## monoclinic HfTaPt₁₀ (C2/m), under biaxial strain of -3% in the (001) plane
DFT (r2SCAN) results
lowest optical phonon at the zone centre (negative if imaginary): 64.45 cm⁻¹

## cubic TiFeNiAl (F4̄3m), under biaxial strain of +3% in the (001) plane
PET-OMat-S (machine-learned potential) results
lowest optical phonon at the zone centre (negative if imaginary): 187.0 cm⁻¹

## Pt3Se4S4 (R3)
GFN1-xTB (tight binding) results
remark: doubtful: the cell and its end members may not have kept one structure
energy of mixing from Pt3Se8 and Pt3S8 in the R-3 structure: -35.98 meV/atom

## orthorhombic Ag₂HgSiTe₄ (Pmn2₁)
DFT (r2SCAN) results
density: 6.276 g/cm³
mean distance to the nearest neighbour: 2.626 Å
lattice constant a: 8.821 Å
lattice constant b: 7.748 Å
lattice constant c: 7.392 Å
mean distance from the Te site to its first shell of neighbours: 2.536 Å

## rhombohedral WS₂, uniaxially strained by +3.6% along [112̄0], zero transverse strain
DSH results
calculated band gap: 1.4 eV
experiment: unstrained WS2 (3R, R3m): optical gap = 2.07 eV

## orthorhombic Pb₂HgSnS₄ (Pmm2)
DFT (r2SCAN) results
density: 7.245 g/cm³
mean distance to the nearest neighbour: 2.834 Å
lattice constant a: 4.092 Å
lattice constant b: 5.877 Å
lattice constant c: 8.215 Å
mean distance from the Hg site to its 6 nearest neighbours: 2.848 Å

## monoclinic Sc₂Se₃ (C2/m)
r2SCAN-L results
calculated band gap: 0.8 eV
experiment: Sc2Se3 (Fddd): band gap = 2.13 eV

## cubic Sc₆AlSnC₂ (Fm3̄m)
M06-SX results
remark: doubtful: it includes the strain energy of another functional's geometry
energy of mixing from Sc3AlC and Sc3SnC in the Pm-3m structure: -17.60 meV/atom

## SnSeTe (P63mc)
optB88-vdW results
remark: doubtful: it includes the strain energy of another functional's geometry
energy of formation: -0.2 eV/atom

## orthorhombic SnGe₂N₄ (Imma), under biaxial strain of +0.5% in the (010) plane
rev-vdW-DF2 results
calculated smallest direct gap: 0.832 eV

## hexagonal Mn₂Ge (P6₃/mmc), under biaxial strain of -1% in the (0001) plane
hybrid DFT (HSE06) results
remark: doubtful
volume: 16 Å³/atom

## orthorhombic TiTaCo₂Si₂ (Amm2), under biaxial strain of -2.4% in the (010) plane
DFT (r2SCAN) results
lattice constant a: 3.735 Å
lattice constant b: 3.332 Å
lattice constant c: 12.36 Å
density: 8.698 g/cm³
mean distance to the nearest neighbour: 2.457 Å
shortest distance from Co to its first shell of neighbours: 2.412 Å

## tetragonal Li₂MgGeTe₄ (I4̄), under biaxial strain of +2% in the (001) plane
DFT (r2SCAN) results
remark: without LO-TO splitting
top optical phonon: 323 cm-1

## trigonal BaOs₂O₆ (P3̄1m)
DFT-PBEsol results
lowest optical phonon at the zone centre (negative if imaginary): 54.36 cm⁻¹

## Ca3PIBr2 (P4/mmm), on the lattice of Ca3AsIBr2
DFT-PBEsol results
remark: without LO-TO splitting
top optical phonon: 222 cm-1

## tetragonal YNbO4 (I41/a)
DFT-PBEsol results
volume: 12 Å³/atom
experiment: YNbO4 (C2/c): volume = 12.36 Å³/atom (diffraction)

## monoclinic SrCaMgS₃ (C2/c)
rev-vdW-DF2 results
remark: doubtful: it includes the strain energy of another functional's geometry
energy of formation: -2.0 eV/atom

## trigonal Ta₃TiC₂Sn₂ (P3m1)
PBEsol+SOC results
remark: doubtful: it includes the strain energy of another functional's geometry
energy of formation: -0.5 eV/atom

## orthorhombic InVO₄ (Cmcm)
hybrid DFT (HSE06) results
lowest optical phonon at the zone centre (negative if imaginary): 109.6 cm⁻¹

## tetragonal Sn₃Si₁₁ (I4̄m2)
DFT-PBEsol results
density of states within about 0.4 eV of the Fermi level: 0.073 states/eV per atom
shear modulus (Hill average): 46.87 GPa
Young's modulus (Hill average): 117.1 GPa
elastic constant C11: 140.8 GPa
elastic constant C12: 40.07 GPa
elastic constant C13: 53.50 GPa

## tetragonal CaCuAl (P4/nmm), at the lattice parameters of CaPtAl
DFT (r2SCAN) results
density of states within about 0.2 eV of the Fermi level: 0.480 states/eV per atom
Drude plasma energy (mean over directions): 5.348 eV
Drude plasma energy (in the basal plane): 6.200 eV
Drude plasma energy (along c): 2.985 eV
resistivity times mean free path, ρλ (mean over directions): 12.39 10⁻¹⁶ Ω m²
resistivity times mean free path, ρλ (in the basal plane): 9.510 10⁻¹⁶ Ω m²

## tetragonal AlInN₂ (P4̄m2)
hybrid DFT (HSE06) results
remark: doubtful: it includes the strain energy of another functional's geometry
energy of mixing from AlN and InN in the F-43m structure: 64.21 meV/atom

## orthorhombic AcAg₂BS₄ (I222), uniaxially strained by -2.4% along [100]
TPSS results
calculated smallest direct gap: 0.720 eV

## monoclinic Pb₂MgSnSe₄ (P2/m), uniaxially strained by +2.25% along [010]
SG4 results
lowest optical phonon at the zone centre (negative if imaginary): 36.45 cm⁻¹

## beta-Lu₂Si₂O₇, +3% (100) biaxial strain, out-of-plane dimension fixed
hybrid DFT (HSE06) results
calculated smallest direct gap: 6.295 eV
experiment: unstrained Lu2Si2O7 (C2/m): optical gap = 7.15 eV (10 K, exciton peak in synchrotron VUV luminescence excitation)

## Pt3Zn (Fmmm)
PET-OMat-S (machine-learned potential) results
volume: 15 Å³/atom
experiment: Pt3Zn (Pm-3m): volume = 14.75 Å³/atom (diffraction)

## orthorhombic PdSb₂ (Pnnm)
DFT-PBEsol results
bulk modulus: 98 GPa

## tetragonal Li₄In₃Ga (P4/mmm)
hybrid DFT (HSE06) results
remark: doubtful: it includes the strain energy of another functional's geometry
energy of formation: -0.3 eV/atom

## CaCdSe2 (R-3m), on the lattice of CaMgSe2
DFT-PBEsol results
remark: without LO-TO splitting
top optical phonon: 221 cm-1

## Zr2NbC2 (C2/c), on the lattice of Ta2NbC2
DFT-PBEsol results
electron-phonon coupling constant λ: 0.491
electrons' mean free path at 300 K: 5.042 nm

## orthorhombic MgCd₃Te₄ (Pmm2)
DFT (r2SCAN) results
calculated band gap: 1.6 eV

## hexagonal KTlSi (P6̄m2)
DFT (LDA) results
remark: doubtful: it includes the strain energy of another functional's geometry
energy of formation: 0.1 eV/atom